Within PBEsol, BeZnSn2As4 (I-42m) is found to have a strong-absorption edge at α = 10 × 10⁴ cm⁻¹ of 1.461 eV, a R at 589 nm of 41.23 %, a n(589 nm) of 4.018, a k at 589 nm of 1.472, a n(193 nm) of 1.042 and a k at 193 nm of 2.371.

C5H9NO3S (P1) was studied in HSE06+D3(BJ), where its theoretical bandgap equals 5.63 eV.

CuZn (Pmmn) was studied in WC (remark: doubtful), where its Fermi-surface average of vF equals 11.31 10⁵ m/s.

Within r²SCAN, ordered In0.5Sc0.5N (Pmc2_1) is found to have an electron band mass of 0.35 m_e.

MgTaCu4 (F-43m) (-0.75% biaxial strain in the (001) plane) was studied in EAM (force field), where its atomic volume equals 14.4 Å³ per atom.

Within optB86b-vdW, MoAl (Pmma) is found to have an atomic volume of 15.2 Å³ per atom.

Cs2Ag3I2Br3 (C2/m) was studied in r²SCAN, where its electron band mass equals 0.32 m_e.

Within SevenNet-l3i5+D3(BJ) (machine-learned potential), ZrS3 (Cmcm) is found to have an atomic volume of 20.7 Å³ per atom.

Within PBEsol, Au7Cu2 (C2/m) is found to have an atomic volume of 15.9 Å³ per atom.

MnFe3B4 (Pmm2) was studied in r²SCAN (remark: doubtful), where its polycrystalline shear modulus in the Voigt-Reuss-Hill approximation equals 181.4 GPa, its Hill-averaged Young's modulus equals 435.3 GPa, its mL (most magnetic element) equals 0.015 Bohr magnetons, its isotropic Poisson ratio (VRH) equals 0.200, its polycrystalline longitudinal sound velocity equals 8.472 km/s and its aggregate shear-wave velocity VS equals 5.189 km/s.

Within PBEsol, Co5Ni7 (Cmmm) is found to have a min. optical phonon freq. at Γ (imag. as negative) of 120.7 cm^-1.

Rb2InH5 (P4/mmm) (in the K2InH5 lattice) was studied in r²SCAN, where its elastic stiffness coefficient c33 equals 73.28 GPa, its elastic stiffness coefficient c44 equals 20.67 GPa, its isotropic Poisson ratio (VRH) equals 0.254, its polycrystalline longitudinal sound velocity equals 3.686 km/s, its aggregate shear-wave velocity VS equals 2.117 km/s and its Debye temperature ΘD from the average sound velocity equals 269.4 K.

Within SevenNet-l3i5+D3(BJ) (machine-learned potential), ordered AlTe0.25Se0.5S0.25 (P3m1) is found to have a polycrystalline shear modulus in the Voigt-Reuss-Hill approximation of 11.84 GPa, a Hill-averaged Young's modulus of 30.29 GPa, an elastic stiffness coefficient c11 of 70.05 GPa, an elastic stiffness coefficient c12 of 24.18 GPa, an elastic stiffness coefficient c13 of 8.84 GPa and an elastic stiffness coefficient c33 of 21.49 GPa.

Within HISS, Cr3Se4 (P-1) ((001) plane strained biaxially by +1.5%) is found to have a largest on-site spin moment of 3.368 Bohr magnetons. As measured, unstrained Cr3Se4 (C2/m) has an ordered moment of 4 μB (for Cr, 4.2 K, Cr I site).

Ta2WCo5 (Pmmm) (8 GPa) was studied in EAM (force field) (remark: doubtful: it relaxed to a cell whose proportions differ from the given one's by over 8%), where its atomic volume equals 12.6 Å³ per atom.

Within HSE06, Hg2ZnTe3 (I4/mmm) (remark: without LO-TO splitting) is found to have a maximum zone-center phonon frequency (no LO-TO splitting) of 111 cm^-1.

L21 VNi2Al was studied in MS2, where its heat of formation equals -0.38 eV/atom.

In2AlSb3 (Cmmm) was studied in HSE06, where its theoretical bandgap equals 0.00 eV.

Ag4SnTe4 (I-42m) was studied in PET-OMat-S (machine-learned potential), where its heat of formation equals -0.05 eV/atom.

silica (P2_1) (shear strain of +1.5% between the [100] and [010] directions) was studied in LDA, where its electron band mass equals 0.67 m_e. Experimentally, SiO2 (amorphous) has an electron mass of 0.5 m_e (film, tunnelling effective mass, thermally grown thin oxide, Fowler-Nordheim tunnelling).

cubic perovskite strontium metasilicate (under biaxial strain of -1.5% in the (001) plane, other dimensions fixed) was studied in LDA, where its strain energy Es equals 7.781 meV per atom and its ⟨σ∥⟩ (tension positive) equals -8.942 GPa.

Mg6TiS8 (Fm-3m) was studied in SevenNet-l3i5 (machine-learned potential), where its polycrystalline longitudinal sound velocity equals 6.354 km/s, its aggregate shear-wave velocity VS equals 3.554 km/s and its Debye temperature ΘD from the average sound velocity equals 442.7 K.

Within r²SCAN, ScPtCo2 (P4/mmm) (magnetic moments in a 90° spiral) (remark: doubtful: it relaxed to a cell whose proportions differ from the given one's by over 8%) is found to have a net magnetization of 0.00 Bohr magnetons per atom.

Within r²SCAN, ordered In0.6Al0.4P (R3m) ((11-20) plane strained biaxially by -1%) is found to have a theoretical bandgap of 1.41 eV. Measurements on In0.6Al0.4P (alloy, P63mc) find a band gap of 2.23 eV (nanostructure, 300 K, photoluminescence).

ordered YGa2Al0.5In0.5N4 (Amm2) was studied in r²SCAN, where its atomic volume equals 13.3 Å³ per atom.

Within r²SCAN, NaCdAsO4 (I-4) (in the NaZnAsO4 lattice) is found to have a theoretical bandgap of 3.00 eV.

Within HSE06, ordered Cs0.5Li1.5S (P-4m2) is found to have an electron band mass of 0.40 m_e.

CuBi (Pmma) ((001) plane strained biaxially by +1%) was studied in rev-vdW-DF2, where its strain energy Es equals 1.766 meV per atom and its ⟨σ∥⟩ (tension positive) equals 1.383 GPa.

La4FeAg2 (C2/m) (6 GPa) was studied in HSEsol+SOC, where its average DOS within approximately ±0.2 eV of the Fermi level equals 0.615 states/eV per atom.

RhNi4 (I4/mmm) was studied in PBEsol (remark: without LO-TO splitting), where its maximum zone-center phonon frequency (no LO-TO splitting) equals 283 cm^-1.

ordered Cd0.375Hg0.625S0.875Se0.125 (P3m1) was studied in SG4, where its atomic volume equals 25.7 Å³ per atom.

Within r²SCAN, LuCo3CuC (P6/mmm) is found to have a theoretical bandgap of 0.00 eV.